First-principles data

With r²SCAN+D4+SOC, we obtain for tetragonal CdSrRb2P2 (P-4m2, no. 115) a m_h* (harmonic average over directions) of 1.157 m0.
With PET-OMat-S (machine-learned potential), we obtain for rhombohedral Sn3PdAu3 (R-3, no. 148) a volume of 23.4 A^3/atom.
Calculations on Cu2ZnGeS3Te (Aem2) with r2SCAN yield a density of 4.954 g/cm3, a mean nearest-neighbour (NN) spacing of 2.316 Å, a lattice parameter a of 7.796 Å, a lattice parameter b of 7.686 Å and a lattice parameter c of 10.94 Å.
Calculations on cubic Co6Hf2B (Fm-3m, no. 225) (+1.5% biaxial strain in the (001) plane) with SCAN yield a near-Fermi-level density of states (DOS, window half-width ≈ 0.2 eV) of 0.259 states/eV per atom, a DOS spin polarization near E_F of -85.10 % and a maximum local spin moment of 0.841 μ_B.
Calculations on hexagonal YTeF (P63/mmc, no. 194) with SevenNet-0 (machine-learned potential) yield a formation enthalpy of -2.52 eV/atom.
Calculations on orthorhombic NiTaGe (Pnma, no. 62) with TPSS (remark: doubtful: it includes the strain energy of another functional's geometry) yield a formation enthalpy of -0.48 eV/atom.
Calculations on tetragonal HfCa3GeO7 (I4mm, no. 107) with HSE06 yield a calculated smallest direct gap of 5.124 eV.
With HISS, we obtain for MoCoGaC (P-3m1) a calculated band gap of 0.00 eV.
With MACE-MPA-0 (machine-learned potential), we obtain for rhombohedral VBO3 (R-3, no. 148) (remark: not the ground state) a volume of 9.4 A^3/atom. As measured, VBO3 (R-3c) has a volume of 8.64 Å³/atom (diffraction).
Calculations on tetragonal Ni2PdFe2Mn (P4mm, no. 99) with PBEsol yield an incompressibility of 177 GPa.
Calculations on orthorhombic WNb2TaTe8 (Imm2, no. 44) with rVV10 yield a near-Fermi-level density of states (DOS, window half-width ≈ 0.4 eV) of 0.676 states/eV per atom.
With r2SCAN, we obtain for orthorhombic Cr2MnB4 (Immm, no. 71) a density of 5.968 g/cm3, a mean nearest-neighbour (NN) spacing of 1.928 Å, a lattice parameter a of 2.942 Å, a lattice parameter b of 2.955 Å, a lattice parameter c of 12.94 Å and a mean distance d_avg of the 12 nearest atoms from the Mn site of 2.284 Å.
With HSE06, we obtain for CoCuO4 (Cmmm) (on the lattice of IrCuO4) a net magnetization of 0.67 μB per atom.
With PBEsol, we obtain for β-tridymite SiO2 (P63/mmc) a CBM effective mass of 0.58 m0. In the lab, SiO2 (amorphous) shows an electron mass of 0.5 m_e (film, tunnelling effective mass, thermally grown thin oxide, Fowler-Nordheim tunnelling).
With HSE06, we obtain for monoclinic ordered In0.4Ga0.6P (Cm, no. 8) a volume of 22.3 A^3/atom.
Calculations on Mo2TiVO8 (Cmmm) with PBEsol (remark: not the ground state; doubtful) yield a volume of 10.4 A^3/atom.
With PBEsol, we obtain for tetragonal ZrRb2ClBr5 (I4mm, no. 107) a calculated smallest direct gap of 2.632 eV.
Calculations on Cr8Co (I4/mmm) with PBEsol+DMFT yield a largest long-lived d-shell local moment in the paramagnetic state of 0.843 μ_B, a max. instantaneous d moment of 1.982 μ_B and a quasiparticle mass renormalization of 1.685.
Calculations on orthorhombic ordered Mg0.25Zn0.75Se0.75Te0.25 (Amm2, no. 38) with BLYP yield a formation enthalpy of -0.89 eV/atom.
With PET-MAD-S 1.6 (machine-learned potential), we obtain for monoclinic K2RbAgCl4 (P2/m, no. 10) (remark: without LO-TO splitting) a highest phonon wavenumber at q = 0 (without LO–TO splitting) of 203 cm-1.
Calculations on CdCu2I4 (I-42m) with HSE06 yield a calculated smallest direct gap of 2.660 eV, a Voigt–Reuss–Hill shear modulus of 8.94 GPa, an E_Hill of 22.75 GPa, an elastic tensor component C11 of 24.49 GPa, an elastic tensor component C12 of 14.31 GPa and an elastic tensor component C13 of 12.48 GPa.
Calculations on rhombohedral IrZnF6 (R-3, no. 148) with HSE06 yield a maximum local spin moment of 0.796 μ_B.
Calculations on cubic SnTe2 (Pa-3, no. 205) (-1.5% biaxial strain in the (111) plane) with PET-OMat-S (machine-learned potential) yield a volume of 36.7 A^3/atom.
Calculations on C15 TaCo2 (Fd-3m) with r2SCAN yield a near-Fermi-level density of states (DOS, window half-width ≈ 0.2 eV) of 0.787 states/eV per atom, a DOS spin polarization near E_F of 23.60 % and a maximum local spin moment of 1.460 μ_B.